Calculated properties

Within SevenNet-l3i5 (machine-learned potential), Ti3NbMoSi3 [No. 99] is found to have an atomic volume of 15 A^3/atom.
When Au (Fm-3m) is measured, the volume is 16.96 Å³/atom (diffraction). Within LDA+SOC, 4H-Au [P63/mmc] is found to have an atomic volume of 16 A^3/atom.
B2NP [No. 115] ((001) in-plane biaxial strain of +2%) was studied in PBEsol, where its atomic volume equals 9 A^3/atom.
ScAlN2 [P4/mmm] (at 1.5 GPa) was studied in sX-LDA, where its atomic volume equals 10 A^3/atom.
Within PET-OMAD-S (machine-learned potential), InAl3As2Sb2 [No. 160] ((0001) in-plane biaxial strain of -1.5%) is found to have an atomic volume of 27 A^3/atom.
InGaAsBi [No. 156] was studied in r2SCAN+SOC, where its atomic volume equals 30 A^3/atom.
Co4AlSi3 [Im-3m] was studied in PBEsol, where its atomic volume equals 11 A^3/atom.
Sn2PtS4Se2 [No. 12] ((100) in-plane biaxial strain of +1%) was studied in PET-OMat-S+D3(BJ) (machine-learned potential), where its atomic volume equals 22 A^3/atom.
CaLaRuCu [No. 38] was studied in MACE-MPA-0 (machine-learned potential), where its atomic volume equals 23 A^3/atom.
Lu2Al2GaN5 [No. 166] was studied in PBEsol, where its atomic volume equals 10 A^3/atom.
Co4CuAgAl2 [No. 65] ((001) in-plane biaxial strain of +3%) was studied in PBEsol, where its atomic volume equals 12 A^3/atom.
When InPS4 (I-4) is measured, the volume is 23.87 Å³/atom (diffraction). Within PBEsol, InPS4 [No. 82] is found to have an atomic volume of 24 A^3/atom.
Within BEEF-vdW, SrNiAuZn2 [No. 63] is found to have an atomic volume of 21 A^3/atom.
Ga6AlAsSb6 [Imm2] (+0.5% uniaxial strain along [100]) was studied in r2SCAN, where its atomic volume equals 28 A^3/atom.
Within PBEsol, MgZn3Si4O12 [C2] is found to have an atomic volume of 14 A^3/atom.
Within r2SCAN, Sr3VPO8 [No. 160] is found to have an atomic volume of 13 A^3/atom.
MgTaN2 [I41/amd] was studied in PET-OMat-S (machine-learned potential), where its atomic volume equals 10 A^3/atom.
Experimentally, BaIn2P2 (P21/m) has a volume of 26.92 Å³/atom (90 K, diffraction). BaIn2P2 [No. 166] was studied in PBEsol, where its atomic volume equals 27 A^3/atom.
Within LDA, In3Al2P2Sb3 [No. 160] ((0001) in-plane biaxial strain of +3%) is found to have an atomic volume of 29 A^3/atom.
Within mBEEF, GaScAl2N4 [Cm] is found to have an atomic volume of 9 A^3/atom.
Experiment gives CoGa (Pm-3m) a volume of 11.92 Å³/atom (diffraction). Within PBEsol, B2 CoGa is found to have an atomic volume of 11 A^3/atom.
Cu2SnTe3 [No. 44] ((010) in-plane biaxial strain of +2%) was studied in r2SCAN, where its atomic volume equals 29 A^3/atom.
LaCuBN [No. 129] was studied in PBEsol, where its atomic volume equals 13 A^3/atom.
Experiment gives CrSi (P213) a volume of 12.33 Å³/atom (diffraction). Within r2SCAN, B20 CrSi is found to have an atomic volume of 12 A^3/atom.